{"compound": "hexagonal CoNi3(0001)", "space_group": "P63/mmc", "system": "4.0 Å thick film", "method": "MACE-MPA-0 (machine-learned potential)", "surface energy [J/m²]": 1.9}
{"compound": "monoclinic As2Te3 (arsenic tritelluride)", "space_group": "C2/m", "system": "free-standing 2D crystal, thickness 1 layer", "method": "HSE06@PBE", "calculated smallest direct gap [eV]": 1.228, "measured": "bulk As2Te3 (monoclinic, C2/m): band gap = 1.0 eV (0 K)"}
{"compound": "Ta3Nb2Si2C3", "space_group": "Imm2", "method": "PET-MAD-S 1.6 (machine-learned potential)", "formation energy [eV per atom]": -0.3}
{"compound": "rhombohedral molybdenum disulphide", "method": "non-SCC DFTB+LJ (tight binding)", "calculated smallest direct gap [eV]": 2.098}
{"compound": "monoclinic ordered TiSi1.5Ge0.5(100)", "space_group": "C2", "system": "6.4 Å thick film", "method": "PET-OMat-S (machine-learned potential)", "surface energy [J/m²]": 1.7}
{"compound": "rhombohedral ordered InP0.5As0.5(11-20)", "space_group": "R3m", "system": "4.3 Å thick film", "method": "LDA", "remark": "doubtful: it includes the strain energy of another functional's geometry", "surface energy [J/m²]": 0.6}
{"compound": "monoclinic ordered Hf0.5Zr0.5SSe", "space_group": "C2/m", "system": "free-standing 2D crystal, N = 2 layers", "method": "PBE+D3(BJ)", "mean distance to the nearest neighbour [Å]": 2.593, "height between the outermost atoms [Å]": 9.252, "mean spacing of the layers [Å]": 5.974}
{"compound": "TiSnS4", "space_group": "P-3m1", "method": "PBE+D3(BJ)", "lattice constant a [Å]": 3.530, "lattice constant c [Å]": 11.35}
{"compound": "KO3Cl phase II", "system": "neutral oxygen-site vacancy (V_O), calculated in a cell of 45 atoms", "method": "PBE0@PBE", "calculated widest gap near the Fermi level [eV]": 6.059, "calculated gap between filled and empty levels [eV]": 6.059, "measured": "undoped KO3Cl (P21/m): band gap = 8.0 eV (reflection and photoemission yield spectra)"}
{"compound": "ordered PtSTe0.5Se0.5", "system": "free-standing 2D crystal", "method": "optB88-vdW", "remark": "doubtful", "ionization potential [eV]": 6.4}
{"compound": "alpha-ZrSi", "space_group": "Pnma", "system": "(100) surface, 6.9 Å film", "method": "GGA-PBEsol", "surface energy [J/m²]": 2.6}
{"compound": "monoclinic ordered Hf0.25Ti0.5Zr0.25S2", "space_group": "P2/m", "system": "neutral sulfur-site vacancy (V_S) (next to 2 Hf and 1 Ti), 24-atom cell, μi = μi(pure element)", "method": "MACE-MPA-0+D3(BJ) (machine-learned potential)", "formation energy [eV]": 3.3}
{"compound": "tetragonal ZrSiSe (zirconium silicon selenide)", "space_group": "P4/nmm", "system": "(100) surface plane, 9.0 Å thick film", "method": "SCAN", "work function [eV]": 4.6}
{"compound": "trigonal ordered Hf0.5Zr0.5SeTe", "space_group": "P3m1", "system": "neutral hafnium-site vacancy (V_Hf), calculated in a cell of 24 atoms", "method": "GGA-PBE", "remark": "doubtful: the cell, or its vacuum, may be too small for this result", "density of states within about 0.4 eV of the Fermi level [states/eV per atom]": 0.272}
{"compound": "orthorhombic ordered GeS0.5Se0.5", "space_group": "Pmc21", "method": "LDA", "remark": "doubtful: it includes the strain energy of another functional's geometry", "formation energy [eV per atom]": -0.3}
{"compound": "tetragonal ordered AlSb0.5As0.25P0.25", "space_group": "P-42m", "method": "GGA-PBE", "density [g/cm³]": 3.656, "mean distance to the nearest neighbour [Å]": 2.509, "lattice constant a [Å]": 5.917, "lattice constant c [Å]": 5.934, "mean distance from Sb to its 4 nearest neighbours [Å]": 2.649, "mean distance from As to its 4 nearest neighbours [Å]": 2.522}
{"compound": "rhombohedral ordered SnSe0.5Te0.5(11-20)", "space_group": "R-3m", "system": "8.7 Å thick film", "method": "GGA-PBEsol", "surface energy [J/m²]": 0.3}
{"compound": "orthorhombic ordered Si0.5Ge0.5(001)", "space_group": "Pmma", "system": "22.4 Å film with H-terminated surfaces", "method": "SCAN", "calculated band gap [eV]": 0.9, "measured": "Si0.5Ge0.5 (alloy, amorphous): optical gap = 1.43 eV (film, hydrogenated a-Si,Ge:H, about 50 at.% Ge, magnetron sputtered, Tauc plot)"}
{"compound": "cubic Li4Ag8ZnGa3", "space_group": "Pm-3m", "method": "GGA-PBE", "remark": "doubtful: the k-mesh, or the interpolation on it, may be too coarse", "density of states within about 0.4 eV of the Fermi level [states/eV per atom]": 0.227}
{"compound": "tetragonal ordered MgSn0.5Si0.5N2(100)", "space_group": "I-4", "system": "4.7 Å thick film", "method": "r2SCAN+D3(BJ)", "electron affinity [eV]": 3.3}
{"compound": "tetragonal YTaO4 (yttrium tantalate)", "space_group": "I-4m2", "method": "GGA-PBEsol", "lattice constant a [Å]": 3.976, "lattice constant c [Å]": 11.01, "density [g/cm³]": 6.373, "mean distance to the nearest neighbour [Å]": 2.005, "mean distance from Ta to its 6 nearest neighbours [Å]": 1.991, "measured": "YTaO4 (phase not stated): density = 7.5 g/cm³ (Nb-activated phosphor)"}
{"compound": "monoclinic Ta3Nb3PN5", "space_group": "C2", "method": "GGA-PBE", "mean distance from P to its 6 nearest neighbours [Å]": 2.380, "mean distance from N to its 6 nearest neighbours [Å]": 2.283}
{"compound": "Ga2AsSb", "space_group": "P3m1", "system": "Si substituting for Ga (next to 3 As and 1 Sb), 1 in 18", "method": "r2SCAN+D3(BJ)", "remark": "doubtful: it includes the strain energy of another functional's geometry", "substitution energy [eV]": 1.5}
{"compound": "trigonal SrGaGeH", "space_group": "P3m1", "method": "r²SCAN", "calculated widest gap near the Fermi level [eV]": 0.801, "calculated gap between filled and empty levels [eV]": 0.801}